Within MACE-MPA-0 (machine-learned potential), tetragonal Ba2ZrTiO6 [P4/mmm, tetragonal] (initial symmetry Pmm2) is found to have a volume of 14.2 A^3/atom.

Within rev-vdW-DF2, rhombohedral GaAlO3 [R3c, rhombohedral] (at 5 GPa) is found to have a volume of 9.1 A^3/atom.

When unstrained BaTiO3 (Pm-3m) is measured, the volume is 12.86 Å³/atom (diffraction). cubic BaTiO3 [Pm-3m] (+3% biaxial strain in the (110) plane) was studied in rigid-ion Morse (force field), where its volume equals 13.4 A^3/atom.

Within HSE03, a 2D sheet of HfPtS4 is found to have a calculated min. direct gap of 1.925 eV.

Within DFT-PBE, AsNbO4 [Cmmm] (remark: doubtful: it includes the strain energy of another functional's geometry) is found to have a formation energy per atom of -1.85 eV/atom.

tetragonal MgPbO2 [P4/nmm, tetragonal] (-0.8% [001] uniaxial strain) was studied in DFT-PBEsol, where its ΔE vs. the undeformed cell equals 0.234 meV atom⁻¹ and its σ_uniaxial (tensile > 0) equals -0.185 GPa.

Within PET-OMAD-S+D3(BJ) (machine-learned potential), orthorhombic W2MoSi6 [C222, orthorhombic] (-1% (001) biaxial strain) (remark: without LO-TO splitting) is found to have an ω_max(Γ) of 433 cm-1.

Within PBEsol+U, orthorhombic FePI [Pmn21, orthorhombic] is found to have a polycrystalline shear wave velocity of 3.284 km s⁻¹ and an elastic-constant Debye temperature T_D of 415.5 K.

Within DFT-PBEsol, Ge2Si9C [P3m1] (+0.8% biaxial strain in the (0001) plane) is found to have a lattice strain perpendicular to the (0001) planes of -0.293 %.

Within HSE06@PBE, calcite-type aluminum orthoborate (-3% (0001) biaxial strain) is found to have a calculated E_g of 8.06 eV.

Within HSE06@PBE, pyrochlore yttrium hafnate [Fd-3m, cubic] (at 16 GPa) is found to have a calculated min. direct gap of 4.694 eV.

Within DFT (LDA), rhombohedral Sc2GaAlO6 [R3, rhombohedral] is found to have a formation energy per atom of -3.35 eV/atom.

Within DFT-PBEsol, orthorhombic CrNbSe4 [Cmmm, orthorhombic] is found to have a volume of 21.4 A^3/atom.

Experiment gives BaZrO3 (Pm-3m) a band gap of 5.3 eV (cubic perovskite). Within B3LYP, cubic BZO is found to have a calculated E_g of 4.95 eV.

When GaSe (P-6m2) is measured, a = 3.755 Å (ε). When GaSe (hexagonal, P63/mmc) is measured, the density is 5.03 g/cm³. Within PBE+D3(BJ), 2H ε-gallium(II) selenide is found to have a lattice parameter a of 3.773 angstrom, a c lattice constant of 15.84 angstrom, a density of 5.056 g/cm3 and a mean distance to the closest neighbouring atom of 2.460 angstrom.

Within PBE+D3(BJ), NbWS2Se2 [P-6m2] is found to have a lattice parameter a of 3.273 angstrom, a c lattice constant of 12.39 angstrom, a density of 7.207 g/cm3, a mean distance to the closest neighbouring atom of 2.500 angstrom, a distance from niobium to the closest atom in its first coordination shell of 2.566 angstrom and a maximum distance from Nb to its first-shell neighbors of 2.566 angstrom.

orthorhombic Mn2CuAl [Pmmm, orthorhombic] ([010], [100] shear strain component = +2.25%) was studied in DFT (LDA), where its magnetization M equals 1.10 μB per atom.

Within SevenNet-0 (machine-learned potential), hexagonal BaTiTe3 [P63/mmc, hexagonal] (remark: without LO-TO splitting) is found to have an ω_max(Γ) of 130 cm-1.

tetragonal Ni3Cu [I4/mmm, tetragonal] (-1.5% [110] uniaxial strain) was studied in DFT-PBE, where its magnetization M equals 0.39 μB per atom.

Within vdW-DF2, zinc-blende AlP [F-43m] (+2% biaxial strain in the (111) plane) is found to have a ΔE vs. the undeformed cell of 9.126 meV atom⁻¹ and an average in-plane stress (tensile positive) of 3.209 GPa.

Experiment gives SrTiO3 (Pm-3m) at ambient pressure a band gap of 3.2 eV (powder, photoelectrochemical photocurrent spectrum). Within HSEsol, tetragonal STO (SrTiO3) [P4mm, tetragonal] (at 1.5 GPa) is found to have a calculated E_g of 3.24 eV.

rhombohedral Li2HfMoO6 [R3, rhombohedral] (+1.6% (0001) biaxial strain) was studied in hybrid DFT (HSE06), where its calculated E_g equals 4.51 eV.

Within DFT (r2SCAN), Zr2CSn MAX phase (-0.75% (0001) biaxial strain) is found to have a lattice strain perpendicular to the (0001) planes of 0.567 %.

rhombohedral Li2NbAsO6 [R3, rhombohedral] was studied in MACE-MPA-0 (machine-learned potential), where its volume equals 10.8 A^3/atom.

rhombohedral InSbSeTe2 [R3m, rhombohedral] was studied in DFT (LDA), where its formation energy per atom equals -0.25 eV/atom.

Within PET-OMAD-S (machine-learned potential), rhombohedral AuCuSn2 [R3, rhombohedral] is found to have a c44 of 30.65 GPa, a ν_H of 0.363, a speed of sound (longitudinal, polycrystalline) of 3.435 km s⁻¹, a polycrystalline shear wave velocity of 1.591 km s⁻¹ and an elastic-constant Debye temperature T_D of 195.1 K.

monoclinic Ge4STeSe2 [Pm, monoclinic] (-1% (001) biaxial strain) was studied in rVV10, where its volume equals 25.3 A^3/atom.

A 2D sheet of CaCdCl4 was studied in DFT-PBE, where its lattice parameter a equals 4.031 angstrom, its lattice parameter b equals 6.927 angstrom, its mean distance to the closest neighbouring atom equals 2.692 angstrom and its thickness t measured between outermost atomic centres equals 2.857 angstrom.

Within PW91, rhombohedral SrMgS2 [R-3m, rhombohedral] is found to have a formation energy per atom of -1.78 eV/atom.

Within DFT-PBE, orthorhombic potassium niobium oxide (KNbO3) [Amm2, orthorhombic] (initial structure: Pm) is found to have a ΔE (vs. Pm-3m phase) of -10.47 meV atom⁻¹.

Within Tersoff (force field), monoclinic Ge2Si [C2/m, monoclinic] (+1% (010) biaxial strain) is found to have a volume of 22.0 A^3/atom.

Within DFT-PBE, tetragonal Hg2Sn2SeTe3 [P4/mmm, tetragonal] is found to have a mean density of states in a window of roughly ±0.2 eV centred on E_F of 0.405 states/eV per atom.